First-principles data

Compound, Space group, Method, Remark, Result, lab value
monoclinic MnLi₂O₃, -, r2SCAN+U, the magnetic order is undecided, largest atomic moment 2.61 μB; magnetisation 0.00 T; lead of parallel spins over the best other order 0.0 meV per magnetic atom, "ordered moment 2.296 μB (single crystal, for Mn, 10 K, single-crystal neutron diffraction)"
tetragonal FeNb₄P, "P4/mcc, #124", DFT-r2SCAN, -, largest atomic moment 1.83 μB; magnetisation 0.16 T; size of the spin polarisation at Fermi level 1 %; lead of parallel spins over the best other order 17 meV per magnetic atom, -
tetragonal TaNiO₄, "I4₁md, #109", DFT-r2SCAN, -, largest atomic moment 0.97 μB; magnetisation 0.18 T; lead of parallel spins over the best other order 28 meV per magnetic atom, -
orthorhombic perovskite CrScO₃, -, r2SCAN+U+rVV10, -, largest atomic moment 2.35 μB; magnetisation 0.00 T; lead of parallel spins over the best other order -15.7 meV per magnetic atom, "ordered moment 2.7 μB (for Cr, 1.5 K, neutron powder diffraction)"
hexagonal Co₃MnNb₂, "P6₃/mmc, #194", DFT-r2SCAN, -, largest atomic moment 2.79 μB; magnetisation 0.00 T; size of the spin polarisation at Fermi level 0.00 %; lead of parallel spins over the best other order -31 meV per magnetic atom, -
triclinic V₄O₇, "P-1, #2", r2SCAN+U, -, largest atomic moment 1.43 μB; magnetisation 0.626 T; lead of parallel spins over the best other order 7 meV per magnetic atom, -
Ca2NiWO6, P21/c, r2SCAN+U, -, largest atomic moment 1.71 μB; magnetisation 0.00 T; lead of parallel spins over the best other order -10 meV per magnetic atom, "ordered moment 1.94 μB (for Ni, 10 K, neutron powder diffraction)"
rhombohedral Fe₉Nb₂Y, "R-3m, #166", DFT-r2SCAN, -, largest atomic moment 2.69 μB; magnetisation 1.26 T; size of the spin polarisation at Fermi level 12 %; lead of parallel spins over the best other order 34 meV per magnetic atom, -
rhombohedral TiMn₃Cu₂S₈, "R-3m, #166", DFT-r2SCAN, -, largest atomic moment 3.60 μB; magnetisation 0.52 T; size of the spin polarisation at Fermi level 99 %; lead of parallel spins over the best other order 26 meV per magnetic atom, -
Mg2VCl6, C2/m, r2SCAN+U+rVV10, -, largest atomic moment 2.49 μB; magnetisation 0.00 T; lead of parallel spins over the best other order -14 meV per magnetic atom, -
Fe4CoAl5, P4/mmm, DFT-r2SCAN, -, largest atomic moment 2.47 μB; magnetisation 0.00 T; size of the spin polarisation at Fermi level 0.00 %; lead of parallel spins over the best other order -59.5 meV per magnetic atom, -
monoclinic Ni₃AgO₂F₆, "P2/m, #10", r2SCAN+U, the magnetic order is undecided, largest atomic moment 1.75 μB; magnetisation 0.00 T; size of the spin polarisation at Fermi level 0.00 %; lead of parallel spins over the best other order -19 meV per magnetic atom, -
SrFeTi(PO4)3, R3c, r2SCAN+U, -, largest atomic moment 4.05 μB; magnetisation 0.00 T; lead of parallel spins over the best other order -19 meV per magnetic atom, -
MnF2, Pbcn, r2SCAN+U, -, largest atomic moment 4.23 μB; magnetisation 0.00 T; lead of parallel spins over the best other order -18 meV per magnetic atom, "MnF2 (rutile, P42/mnm): ordered moment 5 μB (for Mn)"
tetragonal GaMn₂, "I4/mmm, #139", DFT-r2SCAN, -, largest atomic moment 3.68 μB; magnetisation 0.00 T; size of the spin polarisation at Fermi level 0.00 %; lead of parallel spins over the best other order -23 meV per magnetic atom, "GaMn2 (D0_22, I4/mmm): saturation magnetisation 0.59 T (298 K)"
Ti3S4, C2/m, DFT-r2SCAN, the magnetic order is undecided, largest atomic moment 0.71 μB; magnetisation 0.12 T; size of the spin polarisation at Fermi level 34 %; lead of parallel spins over the best other order 1 meV per magnetic atom, -
triclinic V₄MgO₁₀, "P-1, #2", r2SCAN+U, -, largest atomic moment 0.67 μB; magnetisation 0.00 T; lead of parallel spins over the best other order -5 meV per magnetic atom, -
perovskite FeSrO₃, -, DFT-HSE06, the magnetic order is undecided, largest atomic moment 3.52 μB; magnetisation 0.83 T; lead of parallel spins over the best other order 8 meV per magnetic atom, "ordered moment 2.96 μB (for Fe, at 2 K, by neutron diffraction, on a single crystal), saturation moment per atom 0.7 μB (in a saturating field, 4 K, pulsed-field magnetization along [111])"
tetragonal ZnCoSc₂, "P4/mmm, #123", DFT-r2SCAN, -, largest atomic moment 1.39 μB; magnetisation 0.00 T; size of the spin polarisation at Fermi level 0.00 %; lead of parallel spins over the best other order -12 meV per magnetic atom, -
trigonal Zr₂Y₃N₄, "P-3m1, #164", DFT-r2SCAN, -, largest atomic moment 0.12 μB; magnetisation 0.00 T; size of the spin polarisation at Fermi level 0.00 %, -
tetragonal Bi₂AlTi₄, "I4/mcm, #140", DFT-r2SCAN, -, largest atomic moment 0.73 μB; magnetisation 0.31 T; size of the spin polarisation at Fermi level 18 %; lead of parallel spins over the best other order 8 meV per magnetic atom, -
monoclinic Na₂LiCuCO₇P, "P2₁/m, #11", r2SCAN+U, -, largest atomic moment 0.72 μB; magnetisation 0.00 T; lead of parallel spins over the best other order -7 meV per magnetic atom, -
Fe3Pt4Ag, P4/mmm, DFT-r2SCAN, -, largest atomic moment 3.33 μB; magnetisation 1.11 T; size of the spin polarisation at Fermi level 52 %; lead of parallel spins over the best other order 5 meV per magnetic atom, -
orthorhombic NiMn₂NbAs₂, "Pmc2₁, #26", DFT-r2SCAN, -, largest atomic moment 3.81 μB; magnetisation 0.00 T; size of the spin polarisation at Fermi level 0.00 %; lead of parallel spins over the best other order -33 meV per magnetic atom, -